Calculations on a tin atom occupying an antimony lattice site (site 2 of 4) in Bi2 Sb4 Te9 [P3m1] (1-in-12 replacement) with optB86b-vdW (remark: doubtful: it includes the strain energy of another functional's geometry) yield a substitution energy E_sub of -0.15 eV.
Calculations on neutral antisite tin on the platinum sublattice in Pt2 Se10 Sn2 Ta1 [P3̄m1] (calculated in a cell of 45 atoms) with r2SCAN+D3(BJ) yield an average DOS within approximately ±0.4 eV of the Fermi level of 0.185 states/eV per atom.
Calculations on silver gallium telluride (AgGaTe₂) [P2₁/c] with BEEF-vdW yield a calculated E_gap of 0.53 eV. Experimentally, AgGaTe2 (I-42d) has a band gap of 1.36 eV.
Calculations on Mg1 Se1 Te4 Zn4 [Cm] with DFT (LDA) yield an orientationally averaged effective hole mass (harmonic average) of 0.205 m_0.
Calculations on a (101̄0) slab of Cu2 Pt3 [P3̄m1] (4.7 Å slab) with DFT-HSE06 (remark: doubtful) yield a vacuum work function of 5.26 eV.
With DFT-PBEsol, we obtain for neutral antisite rhodium on the nickel sublattice in B1 Hf3 Ni2 Rh3 [P6̄2m] (27-atom simulation cell, with respect to the elemental phases) an E_f of -0.03 eV.
Calculations on a neutral missing cadmium atom (site 3 of 3) in Cd3 Hg3 S5 Se1 [P1] (36-atom simulation cell, with respect to the elemental phases) with PET-MAD-S 1.6+D3(BJ) (machine-learned potential) yield an E_f of 3.56 eV.
With DFT-HSE06, we obtain for a (001) slab of Cu1 Si4 Zr2 [Cmcm] (5.5 Å slab) a calculated E_gap of 0.00 eV.
With PBEsol+D3(BJ), we obtain for the (10-11) surface of Ba4Zn2In [R-3m] (9.8 Å film) a vacuum work function of 2.21 eV.
Calculations on a nitrogen atom occupying an oxygen lattice site in cubic spinel CuRh₂O₄ (1-in-16 replacement) with DFT-PBEsol (remark: doubtful: the cell isn't fully relaxed) yield an average DOS within approximately ±0.4 eV of the Fermi level of 0.848 states/eV per atom, a total spin magnetic moment of the cell of 0.000 μ_B and a maximum site-projected spin moment of 0.000 μ_B.
With DFT (LDA), we obtain for Co1 Ga2 Ir1 [P4/mmm] an average DOS within approximately ±0.2 eV of the Fermi level of 0.487 states/eV per atom, an average Fermi velocity of 3.363 10⁵ m/s and a maximum site-projected spin moment of 0.000 μ_B.
With DFT-r2SCAN, we obtain for Ag4 Al1 Ba4 Ga3 Mg4 [R3m] an average DOS within approximately ±0.4 eV of the Fermi level of 0.574 states/eV per atom and an enthalpy of mixing ΔH_mix from the R3m end members BaMgAgGa and BaMgAgAl of -0.045 meV/atom.
Calculations on a (101̄1) slab of Ag2 Ca1 S2 [P3̄m1] (9.5 Å slab) with DFT (LDA) yield a surface energy γ of 0.49 J/m2.
Calculations on the (111) surface of Cs2CeCl6 [Fm-3m] (6.1 Å film) with DFT-r2SCAN yield a surface energy γ of 0.07 J/m2.
Calculations on B6 C1 [R3̄m] with DFT-HSE06 yield an average DOS within approximately ±0.4 eV of the Fermi level of 0.083 states/eV per atom.
Calculations on a (110) slab of Al4 Ni5 Zr1 [P4/mmm] (8.2 Å slab) with DFT-r2SCAN yield an average nearest-neighbor distance of 2.453 angstrom, a z_max − z_min of the slab's atomic positions of 6.684 angstrom and a separation of the closest pair of atoms of 2.368 angstrom.